First-principles data

| Crystal | Space group | Case | Method | Remark | Result | experimental value |
|---|---|---|---|---|---|---|
| InAsSe | Cmcm, No. 63 | - | r²SCAN+rVV10 | - | magnetization M 0.00 μB per atom | - |
| CoNi3Si4 | P21/m, No. 11 | (012) face | DFT (r2SCAN) | - | E_ads of H2O (r2SCAN) -0.65 eV; E_ads of NH3 (r2SCAN) -1.18 eV; adsorption energy of H2O relative to that of NH3 at the r²SCAN level 0.524 eV | - |
| Ca3Ni3Ga8 | Immm, No. 71 | - | DFT (r2SCAN) | - | average volume per atom 17.5 Å³ per atom | - |
| LiSrSb | Pnma | start: r²SCAN | G0W0@r²SCAN | - | lowest direct r2SCAN+G0W0 bandgap 1.66 eV; r2SCAN-based G0W0 direct–fundamental gap difference 0.00 eV | - |
| ZnGa8V7O24 | P-3m1, No. 164 | - | r²SCAN+U | - | theoretical band gap 0.60 eV | - |
| Sr4AuZn3 | Pmm2, No. 25 | (001) face | RPBE | on the first side of (001), next to Sr and Zn | RPBE activation energy for N2 dissociation from the gas phase 1.49 eV; ETS for N2 dissociation in RPBE 1.495 eV; final-state energy EFS for N2 dissociation (adjacent fragments, RPBE) -0.30 eV | - |
| Na3GdI3Br3 | Cm, No. 8 | - | r²SCAN+U, at the ground state's structure | - | estimated energy separation from the Ce³⁺ 5d state to the conduction band minimum 0.66 eV | - |
| SrP2 | P21/c, No. 14 | - | hybrid DFT (HSE06) | - | theoretical smallest direct gap 1.71 eV; theoretical band gap in the presence of spin-orbit coupling 1.45 eV | smallest direct gap = 1.5 eV (UV-vis spectroscopy), band gap = 1.3 eV (UV-vis spectroscopy) |
| ordered Mg0.25Hg0.5Cd0.25Se | I-42m, No. 121 | K_i | a hydrogen-like model (on r²SCAN+rVV10's band mass) | a hydrogen-like estimate | donor ionization energy 0.01 eV; deepest defect level measured from the nearest band edge 0.01 eV | - |
| Gd7Pt2Te2 | Imm2 | - | hybrid DFT (HSE06) | - | theoretical band gap 0.00 eV | - |
| Ta3CP | Cmcm | no spin | DFT (r2SCAN) | - | average volume per atom 13.9 Å³ per atom | - |
| La3Pd4 | R-3, No. 148 | (02-21) face | DFT (PBEsol) | - | γ_surf 1.11 J m-2 | - |